Calculations on Ga$_{8}$FeZr$_{2}$ in P4/mmm with DFT (r2SCAN) yield a calculated energy band gap of 0.00 eV.
Calculations on TaMnCa$_{2}$O$_{6}$ in P2$_{1}$/m with hybrid DFT (HSE06) yield a calculated energy band gap of 2.58 eV.
Calculations on ZrAg$_{2}$TeO$_{6}$ in R$\bar{3}$ (start: HSE06) with GW (G₀W₀@HSE06) yield a calculated energy band gap of 4.24 eV.
Calculations on V$_{2}$TiSrO$_{8}$ in C2/m with hybrid DFT (HSE06) yield a calculated energy band gap of 3.82 eV.
Calculations on Ba2ZnS3 in Pnma with DD-r2SCANH with spin-orbit coupling yield a calculated energy band gap of 3.52 eV. As measured, it has a band gap of 3.18 eV (powder, optical absorption spectrum).
Calculations on Cs$_{2}$Se$_{2}$ in Immm with HSE06 with spin-orbit coupling yield a calculated energy band gap of 2.22 eV.
With hybrid DFT (HSE06), we obtain for In$_{2}$Cu$_{2}$TeS$_{3}$ in C2 a calculated energy band gap of 1.05 eV.
Calculations on BaAg2SiS4 in I222 with QSGW yield a calculated energy band gap of 2.76 eV. In experiments on BaAg2SiS4 (tetragonal, I-42m), the band gap is 2.2 eV.
Calculations on GaSc$_{3}$O$_{6}$ in P1 with DFT (r2SCAN) yield a calculated energy band gap of 4.80 eV.
With HSE06+D3, we obtain for Sb$_{2}$TeSe$_{2}$ in R3m a calculated energy band gap of 0.45 eV.
With hybrid DFT (HSE06), we obtain for Pr2VO4(AsO4) in I-4m2 (remark: 4f levels left out) a calculated energy band gap of 5.09 eV.
Calculations on Ag2BeSnTe4 in I-42m with r2SCANh yield a calculated energy band gap of 0.39 eV.
With G0W0 with spin-orbit coupling, we obtain for Ag$_{2}$Ba$_{2}$Te$_{3}$ in R$\bar{3}$m a calculated energy band gap of 2.12 eV.
With DD-RSH-CAM with spin-orbit coupling, we obtain for epsilon-V$_{4}$Ag$_{2}$O$_{11}$ in C2/m a calculated energy band gap of 2.65 eV. In the lab, V4Ag2O11 (C2/m) shows a band gap of 2.0 eV (nanostructure, diffuse reflectance).
With r2SCANh, we obtain for Mg15ZnGe8Si8N32 in P1 a calculated energy band gap of 3.86 eV.
Calculations on GaScO$_{3}$ in C2/m with HSEsol yield a calculated energy band gap of 5.37 eV.